## intermetallic Sn₃Bi (#122)
GGA-PBEsol results
remark: without LO-TO splitting
highest phonon wavenumber at q = 0 (without LO–TO splitting): 128 cm^-1

## KTaN2 (Fd-3m)
WC results
V/N: 21.7 Å³ per atom

## Ag2CdGeSe3Te (Cm)
M06-2X results
calculated minimum vertical band gap: 3.233 eV

## intermetallic YZrTiNi₉ (#160), (0001) plane strained biaxially by -2%
HSE results
V/N: 12.7 Å³ per atom

## intermetallic Hf₃Mn₂Pd (#123)
SevenNet-0 (machine-learned potential) results
B0: 158 GPa

## intermetallic RhSn₄ (#152)
r²SCAN results
cell length a: 6.835 Å
cell length c: 8.653 Å
ρ: 8.221 g cm⁻³
mean NN distance: 2.763 Å
smallest first-neighbour distance of tin: 2.730 Å
longest center-to-vertex distance in the Sn coordination polyhedron: 3.370 Å
experimental value: a = 6.774, c = 8.614 Å (single crystal, single-crystal X-ray diffraction)

## C₁₄N₂H₆SeS (#1)
HSE06+D3(BJ) results
calculated minimum vertical band gap: 2.322 eV

## YNbSe₄ (yttrium niobium selenide) (#15)
GGA-PBEsol results
V/N: 23.9 Å³ per atom

## Ca₄RuO₆ (calcium ruthenium oxide) (#167), -0.8% uniaxial deformation along [0001]
HSE results
maximum atom-resolved spin moment: 1.560 Bohr magnetons

## ZrRuSi (zirconium ruthenium silicide) (#11)
r²SCAN results
ρ: 7.580 g cm⁻³
mean NN distance: 2.544 Å
cell length a: 6.563 Å
unit cell dimension b: 3.916 Å
cell length c: 11.27 Å
angle between the a and c axes of the conventional cell: 90.07 deg

## LaCrCl2F4 (I4/mmm), spins alternating (101) planes
r²SCAN results
net magnetization: 0.00 μB/atom

## AsSe₂ (#166)
vdW-DF-cx results
remark: doubtful: it includes the strain energy of another functional's geometry
ΔEf: -0.02 eV atom⁻¹